Calculated properties

According to GGA-PBEsol, the (110) surface of HfZrN2 (P4/mmm) (4.6 Å film) (remark: doubtful: it includes the strain energy of another functional's geometry) has a γ_surf of 1.76 J m⁻². According to GGA-PBEsol, RuNiSi2 (P4/mmm) has a softest optical mode frequency at q = 0 (negative if unstable) of 128.2 cm⁻¹. At the HSE06@PBE level, wolframite indium tantalate shows a calculated direct gap Eg,dir of 5.603 eV. According to GGA-PBEsol, In8Al4P10SbAs (Cm) has an average volume per atom of 24.5 Å^3/atom. At the HSE06@PBE level, a (100) slab of YAP (yttrium orthoaluminate) (8.0 Å thin film) shows a calculated energy gap of 5.16 eV. According to r2SCAN+rVV10, Pb substituting for Sb (site 2 of 2) in a sheet of BiSb3O4Br4 (1 in 6) (remark: doubtful) has an E_vac − EF of 6.85 eV. At the GGA-PBEsol level, trigonal CdZnSe2 (P3m1, #156) shows an average volume per atom of 25.2 Å^3/atom. According to LDA, a (100) slab of tetragonal dimanganese antimonide (Mn2Sb) (P4/nmm, #129) (9.7 Å thin film) (remark: not the ground state) has a density of states N(E) averaged over approximately EF ± 0.2 eV of 1.094 states/eV per atom, a degree of spin polarisation around EF of -23.16 % and a largest on-site spin moment of 3.759 Bohr magnetons. At the GGA-PBE level, a Ti-for-vanadium substitution in rhombohedral VInB2O6 (R-3, #148) (site fraction 1/4) (remark: doubtful) shows a total spin moment ms of the cell of 7 Bohr magnetons. At the PET-OMat-S (machine-learned potential) level, a neutral Se monovacancy in a sheet of Al2SeS (36-atom supercell, referenced to the pure elements) shows an E_f of 2.87 eV. According to GGA-PBEsol, a (010) slab of monoclinic potassium hydrogen sulfide (KHS) (P21/m, #11) (9.7 Å thin film) has a γ_surf of 0.23 J m⁻². At the WC level, trigonal SrCd2P2(0001) surface (P-3m1, #164) (7.3 Å thin film) shows a calculated energy gap of 0.63 eV. Experimentally, SrCd2P2 (P-3m1) has a band gap of 1.29 eV (a direct gap, at 298 K, by photoluminescence, on a powder). At the LDA level, cubic YBi3Cl12 (Im-3m, #229) shows a CBM effective mass of 0.24 m₀. At the MACE-MPA-0 (machine-learned potential) level, triclinic MgCd2ZnTe2Se2 (P1, #1) shows a G_VRH of 15.69 GPa, an aggregate Young's modulus Y (VRH) of 41.67 GPa, a highest zone-center phonon frequency of the computed cell of 256.3 cm⁻¹, an alloy formation enthalpy from the I-4 parent compounds MgCd2ZnTe4 and MgCd2ZnSe4 of 8.183 meV atom⁻¹, a νH of 0.328 and a polycrystalline longitudinal sound velocity of 3.537 km/s. According to r²SCAN, chalcopyrite silver gallium telluride has an average volume per atom of 30.7 Å^3/atom. Measurements on it find a volume of 29.51 Å³/atom (diffraction). According to GGA-PBEsol, orthorhombic Fe2PtPd(110) surface (Pmmm, #47) (6.5 Å thin film) has an E_vac − EF of 5.01 eV.